GGA-PBEsol predicts that FeB [Pnma] ((010) biaxial strain, ε = +1%) has a V/N of 7.8 Å3/atom. Experiment gives unstrained FeB (Pnma) a volume of 8.23 Å³/atom (300 K, diffraction). LDA predicts that ordered Rb0.5Cs0.5MgF3 [P4/mmm] (remark: doubtful) has a hole effective mass (harmonic mean over directions) of 2.101 m₀. GGA-PBE predicts that an isolated sheet of PbSnCl4 has an E_vac − E_CBM of 4.35 eV. GGA-PBE predicts that ordered NaTa0.5Nb0.5O3 [P4/mmm] (under biaxial strain of -3% in the (001) plane, other dimensions fixed) has a theoretical Eg^dir of 2.172 eV. GFN1-xTB (tight binding) gives diamond (C) ((001) biaxial strain, ε = +1%) a V/N of 5.7 Å3/atom. In the lab, unstrained C (Fd-3m) shows a volume of 5.67 Å³/atom (323 K, diffraction). SevenNet-l3i5+D3(BJ) (machine-learned potential) predicts that Ge5HfN8 [I-4] has a V/N of 12.1 Å3/atom. optB88-vdW gives Sc2RuBiO6 [R3] a net spin moment of 0.10 μ_B/atom. GGA-PBE predicts that DyFe4Zn2Si4 [I-42m] has a formation energy per atom of -0.31 eV per atom. GGA-PBE gives D022 TiAl3 [I4/mmm] (-2.4% strain along [110], no Poisson relaxation) (remark: without LO-TO splitting) a highest phonon wavenumber at q = 0 (without LO–TO splitting) of 378 cm^-1. PW91 predicts that GaIn2 [P-3m1] has an electronic density of states near the Fermi level (within about 0.2 eV) of 0.401 states/eV per atom and a Fermi velocity averaged over the Fermi surface of 12.70 10⁵ m/s. LDA gives ordered Al0.75In0.25N [Pm-3m] a conduction-band effective mass of 0.35 m₀. MS2 gives MnCoPd3Ni3 [P-4m2] a net spin moment of 1.14 μ_B/atom. r²SCAN gives Cd3MgZn2O6 [P31m] a lattice parameter a of 5.859 Å, a lattice constant c of 5.626 Å, a ρ of 5.841 g cm⁻³, an avg. NN distance rNN of 2.018 Å, a shortest center-to-vertex distance in the O coordination polyhedron of 1.939 Å and a longest O bond length in the first coordination shell of 2.199 Å. LDA gives Ni7Al2Ga2 [P-6m2] ((0001) biaxial strain, ε = -3%) an electronic density of states near the Fermi level (within about 0.4 eV) of 0.571 states/eV per atom. GGA-PBE gives an isolated sheet of TaSnSe4 (remark: doubtful: it includes the strain energy of another functional's geometry) a formation energy per atom of -0.53 eV per atom. LDA predicts that ordered K0.5Na0.5H [P4/mmm] ([110]–[001] shear strain: +4.5%) (remark: doubtful) has a lowest zone-center optical phonon frequency (negative if imaginary) of -34.03 cm^-1.